tetragonal Fe2PBr (P4mm), 2D sheet, 1L nanosheet | PBE+D3(BJ) | cleavage energy 0.5 J m⁻²
B33 ZrNi (Cmcm) | MACE-MPA-0 (machine-learned potential) | atomic volume 17 Å3/atom [measured: volume = 16.65 Å³/atom (diffraction)]
tetragonal AlKF4 (I-4m2), (100) slab, t_film = 18.3 Å | GGA-PBE (remark: doubtful) | minimum distance between any two atoms 1.694 Å
monoclinic Mg2GeSiN4 (P21), point defect Fe_Si, 1-in-4 replacement | PET-OMat-S (machine-learned potential) | substitution energy E_sub 4.7 eV
monoclinic MoW2GeSi5 (Cm) | MACE-MPA-0 (machine-learned potential) | bulk modulus K 268 GPa
rhombohedral CdPbTe2 (R3m), 2D sheet, number of layers: 2 | PBE0@PBE | ionization potential (IP) 6.0 eV
trigonal Ga2NAs (P3m1), point defect Ga_As^×, periodic cell with 36 atoms | GGA-PBE | electronic density of states near the Fermi level (within about 0.4 eV) 0.129 states/eV per atom
MnPS3 (C2/m), sheet, 2 layers | rev-vdW-DF2 (remark: not the ground state) | cleavage energy 0.3 J m⁻²
cubic ordered Al0.25In0.75P (P-43m) | PET-OMat-S (machine-learned potential) | bulk modulus K 65 GPa
MgIn (P4/mmm), (110) surface, 9.3 Å film | MACE-MPA-0 (machine-learned potential) | surface formation energy 0.5 J m⁻²
monoclinic ordered Ga0.4Al0.6Sb (C2), (100) slab, t_film = 4.9 Å | r2SCAN+rVV10 | CBM depth below vacuum 4.7 eV
monoclinic ordered Hf0.5Ti0.5Si2 (P2/c), (001) slab, t_film = 12.2 Å | GGA-PBE | surface formation energy 1.8 J m⁻²